Calculated properties

crystal, space group, case, lab value, functional, remark, result
LiNbO3-type magnesium metasilicate, -, -, "MgSiO3 (R-3): highest zone-centre phonon = 802 cm⁻¹ (powder, 293 K, Raman spectroscopy)", GGA-PBEsol, without LO-TO splitting, highest phonon wavenumber at q = 0 (without LO–TO splitting) 832 cm-1
AlBN2, Pc, +1% uniaxial strain along [001], -, evGW@r²SCAN, -, calculated direct band gap 5.147 eV
CaPtSiGe2, I4mm, -, -, AM05, -, formation energy per atom -0.62 eV per atom
calcium carbide-II, C2/c, -, -, PBEsol on HSE06 bands + SOC, -, one-third of the trace of the electron mobility tensor at 300 K 58.21 cm2/V·s
gadolinium oxyselenide (Gd2O2Se), P-3m1, -, -, HSE, -, frequency of the highest optical mode at Γ in the computed cell 496.6 cm-1; max. atomic spin moment m_s 6.941 Bohr magnetons
CoPdSi, P4/nmm, -, -, WC, -, calculated band gap E_g 0.00 eV
AgIn2AsS2, I-4m2, -, -, GGA-PBEsol, -, cell volume per atom 25.3 A^3/atom
ZnCdAt4, P222_1, +1.8% shear strain between [010] and [001], -, r²SCAN+D3(BJ), -, calculated band gap E_g 2.06 eV
ZnSiAsP, I2_12_12_1, -, -, DD-r²SCANH, -, calculated band gap E_g 1.87 eV
calcium peroxide (CaO2), Pa-3, -, -, r²SCAN, -, cell volume per atom 13.3 A^3/atom
BaMgS2, Cmcm, -, -, GGA-PBEsol, -, calculated direct band gap 2.247 eV
cinnabar-type mercuric oxide, -, -, -, HSE06+D3(BJ), -, calculated direct band gap 2.407 eV